DFT results

NaAg2AlCl6 (Fm-3m, No. 225) was studied in PBEsol, where its mean atomic volume equals 22.7 A^3/atom.
Within PBEsol, Ni2AuIn (P4/mmm) is found to have a near-Fermi-level density of states (DOS, window half-width ≈ 0.4 eV) of 0.560 states/eV per atom and a relative energy vs. Fm$\bar{3}$m ordering of 44.98 meV atom⁻¹.
Within r2SCAN, MgSe$_{2}$ (R$\bar{3}$m, no. 166) is found to have a mean atomic volume of 24.7 A^3/atom.
Ta$_{3}$Ti$_{2}$W$_{3}$ (Immm, no. 71) (+1.6% axial strain along [001] at fixed cross-section) was studied in vdW-DF-cx, where its calculated electronic band gap equals 0.00 eV.
MnPb$_{4}$S$_{2}$Te$_{3}$ (I4mm, no. 107) was studied in PBEsol, where its mean atomic volume equals 28.6 A^3/atom.
CaBi$_{4}$O$_{6}$Br$_{2}$ (I4/mmm, no. 139) was studied in rVV10 (remark: without LO-TO splitting), where its maximum zone-center phonon frequency (no LO-TO splitting) equals 456 cm-1.
BeFe$_{2}$Si (P4/mmm, no. 123) was studied in PBEsol, where its heat of formation equals -0.42 eV/atom.
MgHg$_{5}$Te$_{6}$ (P3m1, no. 156) (+0.5% [11$\bar{2}$0] uniaxial strain) was studied in r2SCAN, where its unit cell dimension a equals 4.631 Å, its cell length c equals 22.77 Å, its density equals 7.012 g/cm^3, its mean nearest-neighbor separation equals 2.837 Å, its distance from magnesium to the closest atom in its first coordination shell equals 2.807 Å and its largest Mg–ligand distance in the first coordination shell equals 2.816 Å.
InCuGeS$_{3}$ (Ama2, no. 40) was studied in PBEsol, where its mean atomic volume equals 19.0 A^3/atom.
Y$_{2}$Co$_{5}$P$_{2}$ (P4/mmm, no. 123) (-1.5% equibiaxial strain in (001)) was studied in HSE06 (remark: doubtful: the run may have ended in a false, metastable or unconverged electronic or spin state), where its magnetic moment equals 0.11 Bohr magnetons per atom.
Within LDA, HfRuBr$_{6}$ (P$\bar{3}$1m, no. 162) is found to have a G$_{Hill}$ of 11.84 GPa, a Young's modulus (Voigt–Reuss–Hill average) of 29.94 GPa, an elastic stiffness constant C$_{11}$ of 32.71 GPa, an elastic stiffness constant C$_{12}$ of 9.69 GPa and an elastic stiffness constant C$_{13}$ of 11.69 GPa.
Within LDA, CaLa2CoO6 (R-3) is found to have a calculated electronic band gap of 0.00 eV.
Within r2SCAN, NiCu$_{6}$Zn (P4/mmm, no. 123) (+1.5% equibiaxial strain in (001)) is found to have a unit cell dimension a of 5.162 Å, a cell length c of 3.493 Å, a density of 9.018 g/cm^3, a mean nearest-neighbor separation of 2.515 Å, a distance from nickel to the closest atom in its first coordination shell of 2.503 Å and a largest Ni–ligand distance in the first coordination shell of 2.581 Å.
AgIn$_{4}$I$_{5}$ (R$\bar{3}$m, no. 166) was studied in PET-OMat-S (machine-learned potential), where its elastic stiffness constant C$_{11}$ equals 12.94 GPa, its elastic stiffness constant C$_{12}$ equals 19.09 GPa, its elastic stiffness constant C$_{13}$ equals 14.65 GPa, its elastic stiffness constant C$_{33}$ equals 23.82 GPa and its elastic stiffness constant C$_{44}$ equals 7.13 GPa.
NiAgCu12Ge2 (Imm2) (-3.6% biaxial strain in the (001) plane) was studied in r2SCAN (remark: doubtful), where its strain energy per atom equals 24.72 meV atom⁻¹.
Within RPA@r2SCAN, OsAsP (P2/m, no. 10) is found to have a heat of formation of -0.37 eV/atom.
ScBiO$_{3}$ (Cc, no. 9) (+1.5% [001] uniaxial strain) was studied in PBEsol, where its unit cell dimension a equals 9.807 Å, its unit-cell parameter b equals 5.763 Å, its cell length c equals 10.17 Å, its density equals 7.375 g/cm^3, its mean nearest-neighbor separation equals 2.113 Å and its distance from bismuth to the closest atom in its first coordination shell equals 2.201 Å.
ordered GeS$_{0.2}$Se$_{0.6}$Te$_{0.2}$ (I4mm, no. 107) was studied in mBEEF, where its calculated electronic band gap equals 0.44 eV.
Within PBEsol, CaReF$_{6}$ (R$\bar{3}$, no. 148) (-2.4% axial strain along [0001] at fixed cross-section) is found to have a magnetic moment of 0.38 Bohr magnetons per atom.
Within PET-OMAD-S (machine-learned potential), PbCdSnS3 (P3m1) is found to have a lowest zone-center optical phonon frequency (negative if imaginary) of 53.08 cm-1.
Ti$_{2}$Ru$_{4}$Ni$_{2}$Al$_{3}$Si (I4mm, no. 107) (-3% equibiaxial strain in (001)) was studied in LDA, where its near-Fermi-level density of states (DOS, window half-width ≈ 0.4 eV) equals 0.492 states/eV per atom.
Within vdW-DF-C09, Y6AsBi3Sb2 (C2) (+1.5% uniaxial strain along [100]) is found to have a near-Fermi-level density of states (DOS, window half-width ≈ 0.4 eV) of 0.174 states/eV per atom.
WAs (P63/mmc) was studied in MACE-MPA-0 (machine-learned potential) (remark: doubtful: it relaxed to a cell whose proportions differ from the given one's by over 8%), where its mean atomic volume equals 16.1 A^3/atom.
Within r2SCAN, SrYMg$_{4}$Pt$_{2}$ (Amm2, no. 38) (+1% [100] uniaxial strain) is found to have a unit cell dimension a of 8.350 Å, a unit-cell parameter b of 4.193 Å, a cell length c of 10.57 Å, a density of 5.958 g/cm^3, a mean nearest-neighbor separation of 2.818 Å and a distance from yttrium to the closest atom in its first coordination shell of 2.991 Å.
Within HSE12s, VAg$_{4}$ (C2/m, no. 12) is found to have a near-Fermi-level density of states (DOS, window half-width ≈ 0.4 eV) of 0.292 states/eV per atom and a largest single-site spin moment (m$_{max}$) of 2.732 Bohr magnetons.
Within HSE06, ordered Cd$_{0.8}$Hg$_{0.2}$S$_{0.8}$Te$_{0.2}$ (Cm, no. 8) (-1.6% equibiaxial strain in (001)) is found to have a calculated smallest valence-to-conduction band gap at the same k-point of 0.959 eV, a strain energy per atom of 3.237 meV atom⁻¹ and an avg. in-plane stress (+ = tension) of -1.052 GPa.
SiH3BrClF (Pnma) was studied in HSE06+D3(BJ), where its calculated electronic band gap equals 3.81 eV.
Within HSE06, SrCu$_{2}$O$_{2}$ (I4$_{1}$/amd, no. 141) (+1.5% [110] uniaxial strain) is found to have a mean transverse normal strain of -0.439 %.
SnAu$_{2}$InBi (P3m1, no. 156) was studied in HISS, where its near-Fermi-level density of states (DOS, window half-width ≈ 0.2 eV) equals 0.286 states/eV per atom.
Lu$_{2}$SSe$_{2}$ (Immm, no. 71) (-1% [001] uniaxial strain) was studied in r2SCAN, where its mean atomic volume equals 25.8 A^3/atom.
Ba$_{3}$Sn$_{5}$ (Cmcm, no. 63) (+2% equibiaxial strain in (001)) was studied in r2SCAN, where its mean atomic volume equals 36.6 A^3/atom. As measured, unstrained Ba3Sn5 (Cmcm) has a volume of 34.51 Å³/atom (diffraction).
Within PBEsol, Pu$_{3}$Ga (P4mm, no. 99) is found to have a θ$_{D}$ from the mean sound velocity of 171.3 K.